Compound, Symmetry, Case, observed, Theory, Remark, Result
ZrTi2N3, "Immm, No. 71", -, -, LDA, doubtful: it includes the strain energy of another functional's geometry, ΔEf -2.1 eV atom⁻¹
BN, "F-43m, No. 216", -, band gap = 6.0 eV (cubic), HSE06@PBE, -, calculated energy gap 5.9 eV
NaAu2, P63/mmc, -, NaAu2 (Fd-3m): volume = 20.16 Å³/atom (diffraction), PBE, -, volume 21 Å³ per atom
HfTiSi2, "Pmn21, No. 31", -, -, MACE-MPA-0 (machine-learned potential), -, ΔEf -0.8 eV atom⁻¹
GeBiSbTe4, "R3m, No. 160", "2D form, 1L", -, rev-vdW-DF2, -, ionization energy 5.2 eV
HfZr2CN2, "P3m1, No. 156", "neutral H interstitial defect, periodic cell with 24 atoms", -, PBEsol, -, density of states N(E) averaged over approximately EF ± 0.4 eV 0.291 states/eV per atom
Y2ScInN4, "C2/m, No. 12", -, -, r2SCAN+D3(BJ)-ATM, -, calculated direct band gap 1.794 eV
Si3Ge2Sn, P3m1, "(11-20) surface, 8.1 Å film, hydrogen-capped", -, LDA, -, calculated direct band gap 1.214 eV
HfFeSi, Pnma, "(010) surface, 5.9 Å film", -, PBEsol, doubtful, specific surface energy 2.9 J/m^2
Si3C, "P3m1, No. 156", -, -, PBEsol, -, density of states N(E) averaged over approximately EF ± 0.4 eV 0.229 states/eV per atom
Si2CGe, "P3m1, No. 156", -, -, vdW-DF-cx, -, density of states N(E) averaged over approximately EF ± 0.4 eV 0.215 states/eV per atom
B2AsSb, "P-4m2, No. 115", -, -, PBE, -, calculated energy gap 0.8 eV